When Sr2CN2F2 (P-3m1) is calculated with DFT (PBEsol), the conduction-band effective mass is 0.61 mₑ.
When CdAl₂O₄ (No. 160) is calculated with WC, the orientationally averaged effective hole mass (harmonic average) is 4.517 mₑ.
We ran DFT-LDA on TiTaMo₅ (No. 42) (remark: doubtful: it includes the strain energy of another functional's geometry) and found that its heat of formation is -0.05 eV/atom.
We ran DD-r²SCANH on RbKC₂O₂ (No. 63) (-1.5% [010] uniaxial strain) and found that its computed bandgap is 5.20 eV.
We ran DFT (PBEsol) on Ag₂Si₃ (No. 194) and found that its heat of formation is 0.34 eV/atom.
We ran r²SCAN+rVV10 on HfSnPtTe6 (P3m1) and found that its N(E) within ~0.2 eV of E_F is 0.277 states/eV per atom.
When BiInSb₂Te₆ (No. 5) (Imm2 configuration, 42% heteroatomic pairs) is calculated with PET-OMAD-S (machine-learned potential) (remark: doubtful), the total energy minus that of the Imm2 configuration in which 67% of pairs are unlike is -3.175 meV per atom.
When CoPtIr2Si4 (Pm) is calculated with MACE-MPA-0 (machine-learned potential), the mean atomic volume is 14.1 Å³ per atom.
When RuCo₄Ni₃ (No. 12) is calculated with DFT (r2SCAN), the N(E) within ~0.2 eV of E_F is 1.069 states/eV per atom, the spin polarization around the Fermi energy is -65.54 % and the maximum site-projected spin moment is 1.985 Bohr magnetons.
We ran DFT (r2SCAN) on Mg₃HfTi₂Cu₆ (No. 65) and found that its heat of formation is -0.08 eV/atom.
We ran PET-OMat-S (machine-learned potential) on Ti2CrRh (P4/mmm) and found that its mean atomic volume is 14.3 Å³ per atom.
We ran DFT (r2SCAN) on TiPt₂Al₅ (No. 10) and found that its heat of formation is -0.58 eV/atom.
We ran GW (G0W0@r²SCAN) on SiH8 (I-4m2) (at 0.5 GPa) and found that its computed bandgap is 11.06 eV.
When MgY₂ (No. 139) is calculated with DFT (PBEsol), the bulk modulus K is 43 GPa.
When GaBi₄Se₇ (No. 164) is calculated with hybrid DFT (HSE06), the N(E) within ~0.4 eV of E_F is 0.228 states/eV per atom.
When Ca4Al4P4CN3 (I4mm) is calculated with DFT-LDA (remark: doubtful: it includes the strain energy of another functional's geometry), the heat of formation is -0.57 eV/atom.
We ran WC on CrCo₃Sb₄ (No. 164) (moments aligned ↑↑↓) and found that its magnetization M is 0.15 Bohr magnetons per atom.
We ran PET-OMat-S (machine-learned potential) on Pt4PdNi7 (P-1) and found that its lowest optical phonon frequency at Γ (imaginary shown as negative) is 84.79 cm^-1.
When V₂Ti₄C₃N₃ (No. 156) is calculated with DFT (r2SCAN), the computed bandgap is 0.00 eV.
We ran r²SCAN+D3(BJ)-ATM on Na₂O (No. 227) ((111) biaxial strain, ε = +2%) and found that its mean atomic volume is 41.1 Å³ per atom. Measurements on unstrained Na2O (Fm-3m) find a volume of 14.25 Å³/atom (diffraction).
We ran hybrid DFT (HSE06) on Ir₅CuAl₄ (No. 123) ((001) biaxial strain, ε = -1%) and found that its N(E) within ~0.2 eV of E_F is 0.153 states/eV per atom.
When Fe₂B₃ (No. 63) is calculated with MACE-MPA-0 (machine-learned potential), the mean atomic volume is 7.4 Å³ per atom.
When Sr₃Al₃Ge₂TaO₁₄ (No. 150) is calculated with hybrid DFT (HSE06), the heat of formation is -2.84 eV/atom.
When a sheet of Sn2SeTe (+1.2% biaxial strain in its plane) is calculated with DFT (PBEsol), the computed minimum direct band gap is 0.384 eV.
When TaNb₂MoAs₄ (No. 25) is calculated with DFT (r2SCAN), the mean atomic volume is 17.2 Å³ per atom.
When AuSe₂Br₆ (No. 2) (at p = 2 GPa) is calculated with r²SCAN+D3(BJ), the N(E) within ~0.2 eV of E_F is 0.304 states/eV per atom.
We ran DFT (PBEsol) on Mg₄Sc₂N (No. 139) and found that its lowest optical phonon frequency at Γ (imaginary shown as negative) is 104.8 cm^-1.
We ran DFT (r2SCAN) on Ti₄Mg₃ (No. 139) and found that its heat of formation is 0.02 eV/atom.
When MnPtPdCu (No. 216) is calculated with PET-OMat-S (machine-learned potential) (remark: not the ground state), the mean atomic volume is 14.3 Å³ per atom.
We ran MACE-MPA-0 (machine-learned potential) on Ge (P43212) (+1% biaxial strain in the (001) plane) and found that its mean atomic volume is 22.2 Å³ per atom. As measured, unstrained Ge (P43212) has a volume of 20.45 Å³/atom (diffraction).
We ran DFT (PBEsol) on Ba₅P₄ (No. 64) and found that its orientationally averaged effective hole mass (harmonic average) is 0.647 mₑ.
When RhCu₂Al₄ (No. 12) is calculated with hybrid DFT (HSE06), the computed bandgap is 0.00 eV.